Cu2 Rb2 S1 Te1 in Amm2, No. 38, As_S, 1 of 6 replaced / r²SCAN+D3(BJ)-ATM / substitutional energy: 2.29 eV
La2Rh3GaSi4 in P-4m2, neutral Si vacancy (site 1 of 3), 30-atom cell / r2SCAN meta-GGA / mean outward NN displacement Δr around the defect: -0.087 angstrom / largest displacement magnitude among host-lattice atoms: 0.203 angstrom
Fe1 Ga1 Mn1 Ni1(1 1 0) surface in F-43m, No. 216, 6.0 Å thin film / HSE06 hybrid DFT (remark: doubtful) / workfunction: 4.76 eV
VCo3 in P63/mmc, (0001) surface, 18.0 Å film / DFT (PBEsol) (remark: doubtful) / surface energy γ: 3.01 J/m²
Ba3 Bi4 Sc2(0 1 0) surface in C2/m, No. 12, 7.4 Å thin film / r2SCAN meta-GGA / calculated smallest valence-to-conduction band gap at the same k-point: 0.293 eV
Al2 Ni3 Zn1(1 1 0) surface in P4/mmm, No. 123, 6.1 Å thin film / r²SCAN+rVV10 / workfunction: 4.90 eV
Cs1 Gd1 Te4(1 0 0) surface in P4/nbm, No. 125, 10.2 Å thin film / HSE06 hybrid DFT / ionization potential: 4.80 eV
Cr1 W3 in Fm-3m, No. 225 / r2SCAN meta-GGA / formation enthalpy: 0.13 eV/atom
NbRu3Al2 in P4/mmm, neutral Al vacancy, 24-atom cell, from the pure elements / vdW-DF2 (remark: doubtful: it includes the strain energy of another functional's geometry) / defect formation enthalpy ΔHf: 2.87 eV
La1 O4 Sr1(0 1 0) surface in Cm, No. 8, 8.1 Å thin film / HSE06 hybrid DFT / ionization potential: 5.01 eV
Ir7 Nb5 in Pmm2, No. 25, Fe_Ir (site 5 of 5), 1 of 14 replaced / DFT (PBEsol) / substitutional energy: 0.92 eV
As1 Ca2 Cs2 P1 in P4mm, No. 99 / DFT-LDA (remark: doubtful: it includes the strain energy of another functional's geometry) / formation enthalpy: -0.89 eV/atom
Al2 Ga1 P2 Sb1 in Imm2, No. 44, Sn_Sb, 1 of 5 replaced / DFT (PBEsol) / substitutional energy: 0.97 eV
Cr2 Ni1 O4 in I41/amd, No. 141, Li_Ni, 1 of 4 replaced / BEEF-vdW (remark: doubtful: it includes the strain energy of another functional's geometry) / substitutional energy: -3.73 eV
B2 F8 V1 in C2/m, No. 12, neutral B_i, 33-atom supercell / r²SCAN+D3(BJ) / net magnetic moment of the simulation cell (spin only): 10 μ_B / largest local magnetic moment (spin contribution): 2.511 μ_B
B2 Mg1 S4(1 0 1) surface in I4/m, No. 87, 12.3 Å thin film / MACE-MPA-0 (machine-learned potential) / surface energy γ: 0.27 J/m²
Au2 Mg1 Y1 in P63/mmc, No. 194 / HSE06 hybrid DFT / near-Fermi-level density of states (DOS, window half-width ≈ 0.2 eV): 0.543 states/eV per atom
Cd1 Se1 Te3 Zn3 in R3m, No. 160, I_Te (site 3 of 3), 1 of 12 replaced / DFT (PBEsol) / substitutional energy: 0.97 eV
Hf2 In5, (100) film, ~10 Å thick, outermost In replaced by Zn / HSE06 hybrid DFT / calculated E_gap: 0.00 eV
F5 Mn1 Rb2 in P4/mmm, No. 123 / HSE06 hybrid DFT / calculated highest occupied to lowest unoccupied eigenvalue gap: 4.155 eV / largest local magnetic moment (spin contribution): 3.461 μ_B [experiment: ordered moment = 3.3 μB (for Mn, neutron powder diffraction)]
rock-salt InP in Fm-3m, No. 225, W_In, 25% W doping / r2SCAN meta-GGA / near-Fermi-level density of states (DOS, window half-width ≈ 0.4 eV): 0.568 states/eV per atom
TlGeI3 in Pnma, (010) surface, 8.6 Å film / sX-LDA / calculated smallest valence-to-conduction band gap at the same k-point: 2.741 eV
Cu2GeTe3 in Fdd2, neutral Te vacancy (site 3 of 3), 24-atom cell, from the pure elements / PBEsol+D3(BJ) (remark: doubtful: it includes the strain energy of another functional's geometry) / defect formation enthalpy ΔHf: 1.77 eV
CsRbHCl in R3m / PBEsol+D3(BJ) (remark: without LO-TO splitting) / highest phonon wavenumber at q = 0 (without LO–TO splitting): 598 1/cm
Al1 Ba1 Ir1 O6 in P312, No. 149 / r2SCAN meta-GGA / formation enthalpy: -1.93 eV/atom
C4 Mo2 Ti1 Zr1(0 1 0) surface in C2/m, No. 12, 7.7 Å thin film / HSE06 hybrid DFT / near-Fermi-level density of states (DOS, window half-width ≈ 0.2 eV): 0.384 states/eV per atom
CuV2O6 in P-1 / HSE06 hybrid DFT / largest local magnetic moment (spin contribution): 0.753 μ_B [experiment: ordered moment = 0.7 μB (triclinic, for Cu, 0 K, powder neutron diffraction with NMR extrapolation)]
corundum-type Ti2O3 in R-3c, No. 167 / r2SCAN meta-GGA / near-Fermi-level density of states (DOS, window half-width ≈ 0.4 eV): 0.536 states/eV per atom
wurtzite-stannite Cu2CdGeS4 in Pmn21, As substituting for S (site 2 of 3), 1 in 16 / r²SCAN+D3(BJ)-ATM / substitutional energy: 1.69 eV
Cd1 Mg6 S8 Zn1 in P4/mmm, No. 123, neutral Cd_Mg (site 1 of 3), 32-atom supercell / GW (G0W0@HSE06) / calculated largest gap near EF: 1.529 eV / calculated highest occupied to lowest unoccupied eigenvalue gap: 1.529 eV
Cd1 Cu2 Ge1 Se4(0 1 0) surface in Pmn21, No. 31, 13.7 Å thin film / DFT (PBEsol) / surface energy γ: 0.47 J/m²
Mg2 Te5 Zn3 in I-4m2, No. 119 / DFT (PBEsol) / V/N: 30.0 A^3/atom